{"compound": "ordered Ge0.625Si0.375", "space_group": "P3m1, #156", "system": "(0001)-plane biaxial strain: +1%", "method": "GFN1-xTB (tight binding)", "average volume per atom [Å^3/atom]": 24}
{"compound": "Pt2Si", "space_group": "I4/mmm, #139", "method": "PBEsol", "(ρλ)_ab [10⁻¹⁶ Ω m²]": 17.71, "ρλ product along [001] [10⁻¹⁶ Ω m²]": 6.537}
{"compound": "ordered Hg0.5Zn0.5Se", "space_group": "P3m1, #156", "system": "(0001)-plane biaxial strain: +1%", "method": "HSE06", "calculated minimum vertical band gap [eV]": 0.645}
{"compound": "Mo2S3Se", "space_group": "P3m1", "system": "+3.6% shear strain between [11-20] and [0001]", "method": "PET-OMAD-S+D3(BJ) (machine-learned potential)", "lowest optical phonon frequency at Γ (imaginary shown as negative) [cm^-1]": 32.94}
{"compound": "BaCaCr2O6", "space_group": "P4/mmm, #123", "system": "(001)-plane biaxial strain: -2%", "method": "MACE-MPA-0 (machine-learned potential)", "remark": "not the ground state", "strain energy [meV/atom]": 7.113, "average in-plane normal stress (+ tensile, − compressive) [GPa]": -4.799}
{"compound": "AgCrSe2", "space_group": "R3m, #160", "method": "PBEsol", "average volume per atom [Å^3/atom]": 20, "experimental value": "volume 20.66 Å³/atom (4 K, diffraction)"}
{"compound": "SmCr4Ge2", "space_group": "I4/mcm, #140", "method": "PBE", "length of lattice vector a [Å]": 7.837, "c-axis length [Å]": 7.471}
{"compound": "Sn4SSe2Te", "space_group": "Pmmm", "method": "LDA (VWN)", "calculated energy band gap [eV]": 0.0}
{"compound": "Mg2MnSe3", "space_group": "C2/m, #12", "method": "r2SCAN", "magnetic moment per atom [μ_B/atom]": 0.0}
{"compound": "SbVS4", "space_group": "P3m1, #156", "system": "(0001)-plane biaxial strain: -2%", "method": "PBE+D3(BJ)", "average volume per atom [Å^3/atom]": 19}
{"compound": "BaIn2Te4", "system": "atomically thin sheet", "method": "r2SCAN", "effective mass of electrons [m_0]": 0.33}
{"compound": "ZnGeN2", "space_group": "P2_1/c, #14", "method": "LDA", "remark": "doubtful: it includes the strain energy of another functional's geometry", "formation energy [eV per atom]": -0.4}
{"compound": "MgPbGe2N4", "space_group": "Cm, #8", "system": "under 4 GPa pressure", "method": "PBE", "average volume per atom [Å^3/atom]": 14}
{"compound": "ordered HgS0.6Se0.4", "space_group": "R3m, #160", "method": "Stillinger-Weber (force field)", "average volume per atom [Å^3/atom]": 26}
{"compound": "cubic perovskite CsCaCl3", "space_group": "Pm-3m, #221", "method": "GW (G₀W₀@PBE)", "calculated minimum vertical band gap [eV]": 7.997}
{"compound": "In2ScAlN4", "space_group": "Cm, #8", "method": "r2SCAN+rVV10", "effective mass of electrons [m_0]": 0.21}